Lattice constant c, by material and method

LiHF2 (R-3m)
- calculated, HSE06: 13.12 Å
- calculated, r²SCAN: 13.11 Å
- calculated, PBEsol: 13.15 Å
- calculated, PBE: 13.26 Å
- lab: 13.186 Å (CsCl2I type)

Cs2PdCl4 (P4/mmm)
- calculated, PBEsol: 4.619 Å
- calculated, PBE: 4.746 Å
- calculated, HSE06: 4.694 Å
- lab: 4.656 Å (quoted from Marchée and van Rosmalen)
- lab: 4.65 Å (tetragonal, X-ray diffraction)

Mn2GaC MAX phase
- calculated, r²SCAN: 12.56 Å
- lab: 12.55 Å

Ba2LaCu2TaO8 (P4/mmm)
- calculated, PBEsol: 11.9 Å
- calculated, PBE: 12.25 Å
- calculated, r²SCAN: 12.06 Å
- lab: 12.052 Å (diffraction)

CeNiZn (P-62m)
- calculated, r²SCAN: 3.801 Å
- calculated, PBEsol: 3.845 Å
- lab: 3.888 Å

Cs2PdHgCl6 (I4/mmm)
- calculated, r²SCAN: 10.76 Å
- calculated, PBE: 10.98 Å
- calculated, HSE06: 11.08 Å
- lab: 10.874 Å (diffraction)

Gd2BiO2 (I4/mmm)
- calculated, PBEsol: 13.49 Å
- lab: 13.42 Å (powder)

Ba2H3Br (P-3m1)
- calculated, r²SCAN: 7.623 Å
- calculated, HSE06: 7.64 Å
- lab: 7.545 Å (single crystal, single-crystal X-ray diffraction)

Ag4SrSb2 (R-3m)
- calculated, r²SCAN: 25.35 Å
- calculated, PBE: 25.39 Å
- calculated, PBEsol: 24.84 Å
- lab: 25.029 Å (trigonal CaCu4P2-type, hexagonal setting, X-ray diffraction)

layered LiNiO2 (R-3m)
- calculated, PBE: 14.19 Å
- calculated, r²SCAN: 14.07 Å
- calculated, PBEsol: 13.99 Å
- lab: 14.214 Å (α-NaFeO2 type)

ErNi2B2C (I4/mmm)
- calculated, PBEsol: 10.31 Å
- lab: 10.558 Å (295 K, neutron diffraction)
- lab: 10.5 Å (tetragonal, single crystal, 11B-enriched, approximate)
- lab: 10.533 Å (298 K)
- lab: 10.582 Å (298 K)

K3V5O14 (P31m)
- calculated, r²SCAN: 5.063 Å
- lab: 4.943 Å (100 K, diffraction)
- lab: 4.991 Å